Computed values

Na3O6PdSr2 (C2/m, monoclinic) | HSE06 | calculated lowest direct bandgap 0.58 eV
Al2Cl8Zn (C2/m, monoclinic) | r2SCAN+rVV10 | calculated lowest direct bandgap 4.91 eV
AlCl6Rh (C2, monoclinic) | HSE06 | calculated lowest direct bandgap 3.54 eV | calculated band gap including spin-orbit coupling 3.46 eV
Cu3Mo4O12 (R-3, rhombohedral) | HSE06 | calculated lowest direct bandgap 0.33 eV
Br4InSnTl (Cmcm, orthorhombic) | r2SCAN+rVV10 | calculated lowest direct bandgap 1.13 eV | calculated band gap including spin-orbit coupling 0.94 eV
CaCrO4 (Cmcm, orthorhombic) | HSE06 | calculated lowest direct bandgap 3.68 eV | calculated band gap including spin-orbit coupling 3.68 eV
Br4Cl2Rb2Tc (I4/mmm, tetragonal) | r2SCAN+rVV10 | calculated lowest direct bandgap 1.86 eV
KO5Sr2Ta (Immm, orthorhombic) | HSE06 | calculated lowest direct bandgap 4.98 eV | calculated band gap including spin-orbit coupling 4.85 eV | calculated direct band gap with SOC 4.91 eV
C12H14AgN3O3S (Pc) | HSE06 | calculated lowest direct bandgap 2.79 eV | calculated band gap including spin-orbit coupling 2.78 eV
BaClN3 (P2_1/m, monoclinic) | GW (G0W0 from r2SCAN) | calculated lowest direct bandgap 7.23 eV | quasiparticle renormalization factor Z at the VBM 0.79 | quasiparticle renormalization factor Z at the CBM 0.83 | calculated band gap including spin-orbit coupling 7.06 eV | calculated direct band gap with SOC 7.23 eV
Y6NiSi2S14 (P3) | HSE06 | calculated lowest direct bandgap 3.05 eV
FrMnCl3 (P63/mmc) | HSE06 | calculated lowest direct bandgap 5.39 eV | calculated band gap including spin-orbit coupling 5.34 eV
Cr2GeK2S6 (C2/m, monoclinic) | HSE06 | calculated lowest direct bandgap 2.41 eV
BiMg2O6Tl (R3, rhombohedral) | HSE06 | calculated lowest direct bandgap 2.04 eV | calculated band gap including spin-orbit coupling 2.00 eV | calculated direct band gap with SOC 2.03 eV
Cl4GeKLi (P2_1/m, monoclinic) | HSE06 | calculated lowest direct bandgap 4.21 eV | calculated band gap including spin-orbit coupling 4.21 eV
Li7NpS6 (R3, rhombohedral) | HSE06 | calculated lowest direct bandgap 2.02 eV
TlSrGaF6 (P312) | HSE06 | calculated lowest direct bandgap 6.34 eV | calculated band gap including spin-orbit coupling 5.98 eV | calculated direct band gap with SOC 6.13 eV
VF4 (Pbam) | r2SCAN+U+rVV10 | calculated lowest direct bandgap 2.21 eV
Cu2GdLa3O8 (P4mm, tetragonal) | HSE06 | calculated lowest direct bandgap 2.61 eV
LiMnS2 (Pnnm) | HSE06 | calculated lowest direct bandgap 1.92 eV
LaOS (Cmce, orthorhombic) | HSE06 | calculated lowest direct bandgap 3.07 eV | calculated band gap including spin-orbit coupling 2.50 eV; vs experiment: band gap = 2.56 eV (powder, diffuse reflectance)
Mn2NpO8U (Cmmm, orthorhombic) | HSE06 | calculated lowest direct bandgap 1.37 eV
Cl8Fe2Ir (Cm, monoclinic) | HSE06 | calculated lowest direct bandgap 1.51 eV
SrNbVO6 (P3) | r²SCAN | calculated lowest direct bandgap 3.24 eV
LiN4NbSc2 (Fmm2, orthorhombic) | HSE06 | calculated lowest direct bandgap 2.04 eV | calculated band gap including spin-orbit coupling 1.61 eV
N6Na3ScU2 (C2/m, monoclinic) | HSE06 | calculated lowest direct bandgap 2.76 eV | calculated band gap including spin-orbit coupling 2.37 eV | calculated direct band gap with SOC 2.54 eV
C10H10F2O4S2 (P-1, triclinic) | HSE06 | calculated lowest direct bandgap 4.98 eV | calculated band gap including spin-orbit coupling 4.98 eV
AuBiTe2 (R-3m, rhombohedral) | r2SCAN+rVV10 | calculated lowest direct bandgap 1.37 eV | calculated band gap including spin-orbit coupling 0.34 eV
C14H20N2O4 (C2/c, monoclinic) | HSE06 | calculated lowest direct bandgap 4.36 eV | calculated band gap including spin-orbit coupling 4.33 eV
KNpRb2S4 (P2/m, monoclinic) | HSE06 | calculated lowest direct bandgap 1.72 eV
2H-CuO2Sc (P6_3/mmc, hexagonal) | HSE06 | calculated lowest direct bandgap 3.74 eV | calculated band gap including spin-orbit coupling 3.66 eV; vs experiment: CuO2Sc (phase not stated): band gap = 3.5 eV; CuO2Sc (3-layer polytype, R-3m): optical gap = 3.88 eV (powder, UV-vis absorption spectra)
C16H18O2 (P2_1/c, monoclinic) | r2SCAN+rVV10 | calculated lowest direct bandgap 3.66 eV